Computed values

Experiment gives FeSb2O4 (P42/mbc) a highest zone-centre phonon of 709 cm⁻¹ (polarised Raman). BLYP gives schafarzikite (FeSb2O4) (remark: without LO-TO splitting) an ω_max(Γ) of 648 cm-1. In the lab, HgCl (I4/mmm) shows a highest zone-centre phonon of 270 cm⁻¹ (A1g symmetric Hg-Cl stretch, Raman). PET-OMat, harmonic, on a structure that the potential relaxed and DFT didn't gives HgCl [I4/mmm] (remark: without LO-TO splitting) an ω_max(Γ) of 272 cm-1. DFT-HSE06 predicts that matlockite-type BaClF [P4/nmm] has a θD of 241 K. Experimentally, Ti4Ni2O (Fd-3m) has a volume of 12.98 Å³/atom (diffraction). BEEF-vdW predicts that eta-carbide-type Ti4Ni2O has an average volume per atom of 13.1 Å3/atom. Experimentally, YS (Fm-3m) has a longitudinal speed of sound of 5.794 km/s (single crystal, isotropic average of ultrasonic single-crystal elastic constants), a transverse speed of sound of 3.181 km/s (single crystal, isotropic average of ultrasonic single-crystal elastic constants) and a Debye temperature of 358 K (single crystal, calorimetric, low-temperature specific heat). revPBE gives rock-salt YS a longitudinal sound velocity of 5.56 km/s, a S-wave velocity VS of 2.97 km/s and a θD of 336 K. When Rb2S (Fm-3m) is measured, the volume is 37.31 Å³/atom (diffraction). DFT-r2SCAN gives antifluorite Rb2S [#225] an average volume per atom of 39.1 Å3/atom. r2SCAN, at 300 K with vibrations gives Cd2SiO4 [Fddd] an average volume per atom of 12.7 Å3/atom. Experiment gives Hf2SnC (P63/mmc) a = 3.32, c = 14.388 Å. PBE+D3 gives Hf2SnC MAX phase [P63/mmc] a lattice constant a of 3.303 Å and a unit-cell parameter c of 14.443 Å. In the lab, NbC (Fm-3m) shows a formation enthalpy of -140.6 kJ/mol (fcc, 298 K). DFT-PBE predicts that rock-salt NbC [#225] has a ΔEf of -0.55 eV/atom. In the lab, LiI (Fm-3m) shows a formation enthalpy of -64.6 kcal/mol (NaCl type, 298 K). HSEsol gives LiI [Fm-3m] a ΔEf of -1.35 eV/atom. Measurements on VPt3 (I4/mmm) find a saturation moment per atom of 0.025 μB (4.2 K, high-field magnetization to 150 kOe). BLYP gives D022 VPt3 [#139] (remark: in its own antiferromagnetic order) a magnetization M of 0.00 μB/atom. Experiment gives HoB2 (P6/mmm) a = 3.279, c = 3.811 Å (AlB2 type, X-ray powder diffraction). revTPSS gives HoB2 [P6/mmm] a lattice constant a of 3.262 Å and a unit-cell parameter c of 3.802 Å.